Calculated properties

Within PBEsol, an isolated sheet of GeSe$_2$ (in-plane strain: +0.8%, biaxial) (remark: without LO-TO splitting) is found to have a top zone-centre optical mode of 281 cm^-1.
trigonal ZrHfS$_2$Se$_2$ (P$\bar{3}$m1) was studied in PBE+D3(BJ) (remark: without LO-TO splitting), where its top zone-centre optical mode equals 328 cm^-1.
tetragonal Al$_7$Ni (I4/mmm) (under biaxial strain of +3.6% in the (001) plane) was studied in LDA (remark: without LO-TO splitting), where its top zone-centre optical mode equals 358 cm^-1.
Within r2SCAN, cubic Sc$_3$HfN$_4$ (Pm$\bar{3}$m) (remark: without LO-TO splitting) is found to have a top zone-centre optical mode of 549 cm^-1.
Within LDA, galena (PbS) (remark: without LO-TO splitting) is found to have a top zone-centre optical mode of 32 cm^-1. Measurements on it find a highest zone-centre phonon of 65.04 cm⁻¹ (300 K, zone-centre TO phonon).
wurtzite InSb (under biaxial strain of -1% in the (11$\bar{2}$0) plane) was studied in revPBE+D3(BJ) (remark: without LO-TO splitting), where its top zone-centre optical mode equals 186 cm^-1. Measurements on unstrained InSb (F-43m) find a highest zone-centre phonon of 184.8 cm⁻¹.
Within SevenNet-l3i5 (machine-learned potential), tetragonal ZnNaAs (P4/nmm) (under biaxial strain of +1.5% in the (001) plane) (remark: without LO-TO splitting) is found to have a top zone-centre optical mode of 178 cm^-1.
B2 YMg was studied in PBE (remark: without LO-TO splitting), where its top zone-centre optical mode equals 222 cm^-1.
Within PET-MAD-S 1.6 (machine-learned potential), hexagonal Na$_6$CS (P$\bar{6}$m2) (remark: without LO-TO splitting) is found to have a top zone-centre optical mode of 333 cm^-1.
rhombohedral ordered Ga$_{0.6}$Al$_{0.4}$As (R3m) was studied in PET-OMat-S (machine-learned potential) (remark: without LO-TO splitting), where its top zone-centre optical mode equals 366 cm^-1.
Within PET-OMAD-S (machine-learned potential), wurtzite InAs (P63mc) (+3% biaxial strain in the (0001) plane) (remark: without LO-TO splitting) is found to have a top zone-centre optical mode of 198 cm^-1. Experimentally, InAs (P63mc) has a highest zone-centre phonon of 217.2 cm⁻¹ (nanostructure, 78 K, Raman scattering).
Within PBEsol, trigonal AlInPAs (P3m1) (keeping the InGaPAs lattice) (remark: without LO-TO splitting) is found to have a top zone-centre optical mode of 408 cm^-1.
Pb2ZrSnO6 (P4/mmm) was studied in PBEsol (remark: without LO-TO splitting), where its top zone-centre optical mode equals 751 cm^-1.
Within PBE, θ-TaN (P-6m2) (+3% biaxial strain in the (0001) plane, other dimensions held) (remark: without LO-TO splitting) is found to have a top zone-centre optical mode of 472 cm^-1.
trigonal Te (P3$_1$21) (under biaxial strain of +2.4% in the (0001) plane) was studied in PBE+D3 (remark: without LO-TO splitting), where its top zone-centre optical mode equals 131 cm^-1. Measurements on unstrained Te (hexagonal (trigonal) tellurium, P3121) find a highest zone-centre phonon of 141.1 cm⁻¹ (Raman).
monoclinic PdCoGeSi (Pm) was studied in PET-OMat-S (machine-learned potential) (remark: without LO-TO splitting), where its top zone-centre optical mode equals 394 cm^-1.
Within LDA, NiClI (R3m) (at 2 GPa) (remark: without LO-TO splitting) is found to have a top zone-centre optical mode of 241 cm^-1.
orthorhombic Ga$_2$S$_2$Se (Imm2) was studied in PET-MAD-S 1.6 (machine-learned potential) (remark: without LO-TO splitting), where its top zone-centre optical mode equals 332 cm^-1.
cubic TiSi (Fm$\bar{3}$m) was studied in r2SCAN (remark: without LO-TO splitting), where its top zone-centre optical mode equals 401 cm^-1.
monoclinic H$_2$CdTiO$_4$ (Pm) was studied in MACE-MPA-0 (machine-learned potential) (remark: without LO-TO splitting), where its top zone-centre optical mode equals 3236 cm^-1.
Within PET-OMat-S (machine-learned potential), RuCoNi (P3m1) (remark: without LO-TO splitting) is found to have a top zone-centre optical mode of 259 cm^-1.
Within PET-MAD-S 1.6 (machine-learned potential), orthorhombic Sn$_2$CdBa (Amm2) (remark: without LO-TO splitting) is found to have a top zone-centre optical mode of 160 cm^-1.
rhombohedral ordered GeTe$_{0.25}$Se$_{0.75}$ (R3m) was studied in PBE (remark: without LO-TO splitting), where its top zone-centre optical mode equals 159 cm^-1.
Within r2SCAN, an isolated sheet of H$_2$CdO$_2$ (in-plane strain: -2%, biaxial) (remark: without LO-TO splitting) is found to have a top zone-centre optical mode of 3871 cm^-1.